Simulation summary

Sc2Te2Se (Cc), +1.5% shear strain between [010] and [001] | PBEsol | E(ε) − E(0) 0.669 meV/atom | τ 0.525 GPa
TiCr<sub>5</sub> (C2/m) | LDA | near-Fermi-level density of states (DOS, window half-width ≈ 0.2 eV) 0.673 states/eV per atom
1T-hafnium diselenide, at 1.5 GPa | r2SCAN+D3(BJ) (remark: without LO-TO splitting) | maximum zone-center phonon frequency (no LO-TO splitting) 227 cm-1
Hf<sub>2</sub>NbRh<sub>6</sub>Zn<sub>3</sub> (Immm) | HSEsol | volume 15 Å3/atom
Ta<sub>2</sub>WSiC<sub>4</sub> (P3m1) | r2SCAN | minimum optical phonon frequency ω<sub>min</sub> at the Γ point (imaginary modes negative) 59.56 cm-1
Ag2HgGeS4 (I-42m), -1% biaxial strain in the (001) plane | PBEsol | minimum optical phonon frequency ω<sub>min</sub> at the Γ point (imaginary modes negative) 24.86 cm-1
BeZnTe<sub>2</sub> (Cm) | PBEsol | bulk modulus 55 GPa
Li<sub>2</sub>TlNO<sub>4</sub> (I-42m) | r2SCAN | minimum optical phonon frequency ω<sub>min</sub> at the Γ point (imaginary modes negative) 47.84 cm-1 | direction-averaged optical dielectric constant 3.840 | direction-averaged n(0) 1.960 | n<sub>e</sub> − n<sub>o</sub> -0.002
Al2Se2Te (I41md), at 4 GPa | PBEsol (remark: without LO-TO splitting) | maximum zone-center phonon frequency (no LO-TO splitting) 449 cm-1
2H-tungsten diselenide, +4.5% shear strain between [11-20] and [0001] | HSE06+D3(BJ) | calculated minimum direct energy gap 1.943 eV [experiment: unstrained WSe2 (P63/mmc): smallest direct gap 1.62 eV (spectroscopic ellipsometry)]
Ru<sub>2</sub>CoAl<sub>4</sub> (R-3m), -1% uniaxial strain along [11-20] | PBEsol | volume 14 Å3/atom
TiO<sub>2</sub> (titania) (Pmmn) | r2SCAN | density 3.865 g/cc | mean distance to the closest neighbouring atom 1.864 Å | a 3.019 Å | b lattice parameter 3.715 Å [experiment: TiO2 (rutile, P42/mnm): density 4260 kg/m³ (298 K)]